First-principles data

| crystal | space group | case | theory | remark | computed VBM–CBM gap [eV] | experiment |
|---|---|---|---|---|---|---|
| ordered Sn0.5Ge0.5SSe | - | free-standing 2D crystal, +1% uniaxial strain along the shortest lattice vector | PBEsol | - | 0.3 | - |
| AlCuF4 | Cmmm | - | HSE06 | - | 2.9 | - |
| wurtz-stannite CdGeLi2S4 | - | - | PBE0 | - | 4.2 | band gap = 3.15 eV |
| HfTiN2 | P-6m2 | +2% uniaxial strain along [1-100] | r2SCAN+rVV10 | - | 0.0 | - |
| PbSSeZn | P3m1 | - | PBE | - | 0.8 | - |
| FeO3Y | R3c | - | PBE | doubtful | 1.1 | FeO3Y (Pnma): band gap = 2.6 eV |
| AsK2O6Ta | Fm-3m | - | PBEsol | - | 1.6 | - |
| CSiSnTa | Pmm2 | at 10 GPa | PBEsol | - | 0.0 | - |
| Mo2S3Se | Pmm2 | - | LDA (VWN) | - | 0.7 | Mo2S3Se (alloy, P63/mmc): optical gap = 1.79 eV (1 layer, photoluminescence) |
| Ag3AsO3 | R3c | - | HSE06@PBE | - | 3.0 | - |
| CSn | P-6m2 | - | LDA+SOC | - | 0.3 | - |
| SeTeW | - | free-standing 2D crystal, uniaxial strain ε_yy = -1%, y in-plane and ⊥ shortest lattice vector | HSE06 | - | 1.9 | - |